{"compound": "VSeTe", "system": "2D sheet", "method": "DFT-PBEsol", "lattice constant a [Å]": 3.408, "average nearest-neighbor distance ⟨dNN⟩ [Å]": 2.540, "distance between the outermost atomic planes [Å]": 3.321, "minimum first-shell distance around V [Å]": 2.462, "distance from V to its farthest first-shell neighbor [Å]": 2.695}
{"compound": "Li₂NbBiO₆", "space_group": "R3", "system": "+3.6% equibiaxial strain in (0001)", "method": "DFT-PBE", "lattice constant a [Å]": 5.599, "lattice parameter c [Å]": 14.48, "density [g cm⁻³]": 5.219, "average nearest-neighbor distance ⟨dNN⟩ [Å]": 2.063, "minimum first-shell distance around Li [Å]": 2.179, "distance from Li to its farthest first-shell neighbor [Å]": 2.418}
{"compound": "ordered In₀.₅Sc₀.₅N", "space_group": "P3m1", "system": "at a pressure of 9 GPa", "method": "DFT-PBEsol", "lattice constant a [Å]": 3.663, "lattice parameter c [Å]": 4.562, "density [g cm⁻³]": 5.884, "average nearest-neighbor distance ⟨dNN⟩ [Å]": 2.115, "minimum first-shell distance around N [Å]": 2.115, "distance from N to its farthest first-shell neighbor [Å]": 2.280}
{"compound": "ZrSnS₂Se₂", "space_group": "Pm", "system": "+2.4% equibiaxial strain in (100)", "method": "PBE+D3(BJ)", "lattice constant a [Å]": 5.744, "lattice parameter b [Å]": 3.767, "lattice parameter c [Å]": 6.731, "density [g cm⁻³]": 4.927, "average nearest-neighbor distance ⟨dNN⟩ [Å]": 2.599, "minimum first-shell distance around Se [Å]": 2.680}
{"compound": "HfPtSe₄", "space_group": "P2/m", "system": "+2% equibiaxial strain in (100)", "method": "PBE+D3(BJ)", "lattice constant a [Å]": 5.775, "lattice parameter b [Å]": 3.816, "lattice parameter c [Å]": 6.222, "density [g cm⁻³]": 8.357, "average nearest-neighbor distance ⟨dNN⟩ [Å]": 2.582, "minimum first-shell distance around Hf [Å]": 2.661}
{"compound": "cubic CsPbBr₃", "space_group": "Pm3̄m", "system": "-2.4% uniaxial deformation along [111]", "method": "DFT-PBEsol", "lattice constant a [Å]": 5.871, "density [g cm⁻³]": 4.760, "average nearest-neighbor distance ⟨dNN⟩ [Å]": 3.170, "minimum first-shell distance around Pb [Å]": 2.936, "distance from Pb to its farthest first-shell neighbor [Å]": 2.936, "⟨ε⊥⟩ [%]": 0.995, "observed": "unstrained CsPbBr3 (orthorhombic, Pnma): density 4.87 g/cm³ (300 K); unstrained CsPbBr3 (perovskite, Pm-3m): a = 5.874 Å (high-temperature form)"}
{"compound": "HfZr₂TiO₈", "space_group": "Cm", "system": "+1.5% uniaxial deformation along [100]", "method": "DFT-PBE", "lattice constant a [Å]": 11.37, "lattice parameter b [Å]": 3.958, "lattice parameter c [Å]": 7.890, "density [g cm⁻³]": 5.389, "average nearest-neighbor distance ⟨dNN⟩ [Å]": 2.017, "minimum first-shell distance around O [Å]": 1.923}
{"compound": "LaReFeSi2", "space_group": "Imma", "method": "DFT-PBE", "lattice constant a [Å]": 3.914, "lattice parameter b [Å]": 4.204, "lattice parameter c [Å]": 21.11}
{"compound": "HfVN₂", "space_group": "Pmmm", "system": "-1.5% equibiaxial strain in (001)", "method": "DFT-PBE", "lattice constant a [Å]": 3.052, "lattice parameter b [Å]": 3.088, "lattice parameter c [Å]": 4.401, "density [g cm⁻³]": 10.30, "average nearest-neighbor distance ⟨dNN⟩ [Å]": 2.171, "minimum first-shell distance around N [Å]": 2.171}
{"compound": "4H-SiC", "system": "+1.5% equibiaxial strain in (0001)", "method": "DFT (LDA)", "lattice constant a [Å]": 3.112, "lattice parameter c [Å]": 10.01, "density [g cm⁻³]": 3.173, "average nearest-neighbor distance ⟨dNN⟩ [Å]": 1.888, "minimum first-shell distance around C [Å]": 1.885, "distance from C to its farthest first-shell neighbor [Å]": 1.900, "observed": "unstrained SiC (4H, P63mc): a = 3.073, c = 10.115 Å, density 3.2 g/cm³"}
{"compound": "Sr₂CoMoO₆", "space_group": "Fm3̄m", "system": "at a pressure of 2 GPa", "method": "DFT-PBEsol", "remark": "doubtful", "lattice constant a [Å]": 7.787}
{"compound": "Cr₄Ir₇Sn₆", "space_group": "Im3̄m", "method": "DFT-PBE", "lattice constant a [Å]": 8.465}
{"compound": "CoPd2NiGe4", "space_group": "Pm", "method": "DFT (LDA)", "lattice constant a [Å]": 5.503, "lattice parameter b [Å]": 3.398, "lattice parameter c [Å]": 5.998, "density [g cm⁻³]": 9.196, "average nearest-neighbor distance ⟨dNN⟩ [Å]": 2.371, "interaxial angle β in the conventional cell [deg]": 90.15}
{"compound": "TiBr₃", "system": "2D sheet", "method": "DFT-PBEsol", "lattice constant a [Å]": 6.264, "average nearest-neighbor distance ⟨dNN⟩ [Å]": 2.554, "distance between the outermost atomic planes [Å]": 2.997, "minimum first-shell distance around Br [Å]": 2.554, "distance from Br to its farthest first-shell neighbor [Å]": 2.554}
{"compound": "α-Zr", "system": "-1% uniaxial deformation along [112̄0]", "method": "DFT-PBE", "lattice constant a [Å]": 3.233, "lattice parameter c [Å]": 5.185, "density [g cm⁻³]": 6.499, "average nearest-neighbor distance ⟨dNN⟩ [Å]": 3.182, "minimum first-shell distance around Zr [Å]": 3.182, "distance from Zr to its farthest first-shell neighbor [Å]": 3.233, "observed": "unstrained Zr (P63/mmc): density 6570 kg/m³ (300 K); unstrained Zr (hexagonal, P63/mmc): a = 3.23 Å"}
{"compound": "Sb₂SSeTe", "space_group": "R3m", "method": "PBE+D3(BJ)", "lattice constant a [Å]": 4.058, "lattice parameter c [Å]": 28.23, "density [g cm⁻³]": 5.965, "average nearest-neighbor distance ⟨dNN⟩ [Å]": 2.870, "minimum first-shell distance around Te [Å]": 2.952, "distance from Te to its farthest first-shell neighbor [Å]": 2.952}
{"compound": "clinoenstatite (MgSiO₃)", "space_group": "P2₁/c", "system": "+3.6% uniaxial deformation along [100]", "method": "DFT-PBEsol", "lattice constant a [Å]": 9.733, "lattice parameter b [Å]": 8.716, "lattice parameter c [Å]": 5.145, "density [g cm⁻³]": 3.148, "average nearest-neighbor distance ⟨dNN⟩ [Å]": 1.705, "minimum first-shell distance around O [Å]": 1.600, "observed": "MgSiO3 (P21/c): a = 9.604, b = 8.81, c = 5.175 Å (293 K, powder X-ray diffraction, on the paper's own axes); unstrained MgSiO3 (clinoenstatite, P21/c): density 3.18 g/cm³ (293 K)"}
{"compound": "BiScO3", "space_group": "R3c", "method": "DFT-PBE", "lattice constant a [Å]": 5.783, "lattice parameter c [Å]": 14.62, "density [g cm⁻³]": 7.103, "average nearest-neighbor distance ⟨dNN⟩ [Å]": 2.120, "min. NN distance for Bi [Å]": 2.312}
{"compound": "BVSi₂", "space_group": "R3m", "system": "at a pressure of 8 GPa", "method": "DFT-PBE", "lattice constant a [Å]": 2.957, "lattice parameter c [Å]": 18.88, "density [g cm⁻³]": 4.108, "average nearest-neighbor distance ⟨dNN⟩ [Å]": 2.199}
{"compound": "MnWF₆", "space_group": "R3̄", "system": "+0.8% equibiaxial strain in (0001)", "method": "DFT-PBE", "lattice constant a [Å]": 5.689, "lattice parameter c [Å]": 14.22, "density [g cm⁻³]": 4.408, "average nearest-neighbor distance ⟨dNN⟩ [Å]": 2.004, "minimum first-shell distance around F [Å]": 1.987, "distance from F to its farthest first-shell neighbor [Å]": 2.121}
{"compound": "ordered Ga₀.₅Al₀.₅N", "space_group": "Cm", "method": "DFT-PBEsol", "lattice constant a [Å]": 11.55, "lattice parameter b [Å]": 3.147, "lattice parameter c [Å]": 7.456, "density [g cm⁻³]": 4.745, "average nearest-neighbor distance ⟨dNN⟩ [Å]": 1.908, "interaxial angle β in the conventional cell [deg]": 104.9}
{"compound": "pseudobrookite Fe₂TiO₅", "method": "DFT-PBEsol", "lattice constant a [Å]": 3.713, "lattice parameter b [Å]": 9.867, "lattice parameter c [Å]": 9.827, "density [g cm⁻³]": 4.420, "average nearest-neighbor distance ⟨dNN⟩ [Å]": 1.911, "minimum first-shell distance around Ti [Å]": 1.874, "observed": "a = 3.732, b = 9.812 Å (pseudobrookite, orthorhombic, Fe/Ti disordered, single crystal, Cmcm setting, diffraction, on the paper's own axes), density 4.39 g/cm³ (pseudobrookite, mineral specific gravity)"}
{"compound": "bcc Mo", "system": "at a pressure of 12 GPa", "method": "DFT-PBEsol", "lattice constant a [Å]": 3.091, "density [g cm⁻³]": 10.79, "average nearest-neighbor distance ⟨dNN⟩ [Å]": 2.677, "minimum first-shell distance around Mo [Å]": 2.677, "distance from Mo to its farthest first-shell neighbor [Å]": 2.677, "volume change [%]": -3.852, "observed": "Mo (bc cubic, Im-3m) at ambient pressure: density 10.2 g/cm³ (293 K); Mo (bcc, Im-3m) at ambient pressure: a = 3.147 Å (powder, 298 K, filings annealed 1000 C for 3 h)"}
{"compound": "ZrTiSeS₃O₂", "system": "2D sheet", "method": "DFT-PBEsol", "lattice constant a [Å]": 3.391, "lattice parameter b [Å]": 4.825, "average nearest-neighbor distance ⟨dNN⟩ [Å]": 2.062, "distance between the outermost atomic planes [Å]": 6.098, "minimum first-shell distance around O [Å]": 1.733, "distance from O to its farthest first-shell neighbor [Å]": 1.862}
{"compound": "YNb₃C₃", "space_group": "P6̄m2", "system": "+1.5% equibiaxial strain in (0001)", "method": "DFT-PBE", "lattice constant a [Å]": 3.528, "lattice parameter c [Å]": 10.67, "density [g cm⁻³]": 5.830, "average nearest-neighbor distance ⟨dNN⟩ [Å]": 2.148, "minimum first-shell distance around Nb [Å]": 2.037, "distance from Nb to its farthest first-shell neighbor [Å]": 2.287}
{"compound": "Ba₃MgCrO₆", "space_group": "C2/c", "method": "PBE+U", "lattice constant a [Å]": 9.390, "lattice parameter b [Å]": 10.22, "lattice parameter c [Å]": 7.072, "interaxial angle β in the conventional cell [deg]": 96.00}
{"compound": "Sr₂AlTaO₆", "space_group": "P4/mmm", "system": "+0.75% equibiaxial strain in (110)", "method": "DFT-r2SCAN", "lattice constant a [Å]": 3.938, "lattice parameter c [Å]": 7.871, "density [g cm⁻³]": 6.519, "average nearest-neighbor distance ⟨dNN⟩ [Å]": 2.094, "minimum first-shell distance around Ta [Å]": 1.969, "distance from Ta to its farthest first-shell neighbor [Å]": 1.970}
{"compound": "w-BN", "space_group": "P63mc", "method": "rev-vdW-DF2", "lattice constant a [Å]": 2.551, "lattice parameter c [Å]": 4.221, "density [g cm⁻³]": 3.464, "average nearest-neighbor distance ⟨dNN⟩ [Å]": 1.565, "min. NN distance for B [Å]": 1.565, "observed": "a = 2.55 Å (wurtzite, 300 K), density 3.48 g/cm³ (wurtzite, 300 K)"}
{"compound": "MgO", "space_group": "Fm-3m", "system": "-1.2% biaxial strain in the (111) plane", "method": "DFT-PBE", "lattice constant a [Å]": 4.219, "density [g cm⁻³]": 3.566, "average nearest-neighbor distance ⟨dNN⟩ [Å]": 2.109, "minimum first-shell distance around Mg [Å]": 2.109, "distance from Mg to its farthest first-shell neighbor [Å]": 2.109, "lattice strain perpendicular to the (111) planes [%]": 0.397, "observed": "unstrained MgO (face-centered cubic, Fm-3m): a = 4.21 Å (single crystal); unstrained MgO (periclase, Fm-3m): density 3.56 g/cm³"}
{"compound": "Mo₄S₆SeTe", "space_group": "P3m1", "method": "PBE+D3(BJ)", "lattice constant a [Å]": 3.205, "lattice parameter c [Å]": 24.69, "density [g cm⁻³]": 5.919, "average nearest-neighbor distance ⟨dNN⟩ [Å]": 2.440}
{"compound": "BaSrHf₂O₆", "space_group": "P4/mmm", "system": "+2% uniaxial deformation along [110]", "method": "DFT-PBE", "remark": "doubtful: the cells may differ in a second way, such as a distortion that only some of them made, so their differences needn't come from the stated change", "lattice constant a [Å]": 5.945, "lattice parameter c [Å]": 4.172, "density [g cm⁻³]": 7.637, "average nearest-neighbor distance ⟨dNN⟩ [Å]": 2.241, "minimum first-shell distance around Sr [Å]": 2.783, "distance from Sr to its farthest first-shell neighbor [Å]": 3.122}
{"compound": "Ti₂Cr₂AlN₃", "space_group": "P6₃mc", "method": "DFT-PBE", "lattice constant a [Å]": 2.985, "lattice parameter c [Å]": 22.53, "density [g cm⁻³]": 5.134, "average nearest-neighbor distance ⟨dNN⟩ [Å]": 2.133, "minimum first-shell distance around Al [Å]": 2.759, "distance from Al to its farthest first-shell neighbor [Å]": 2.985}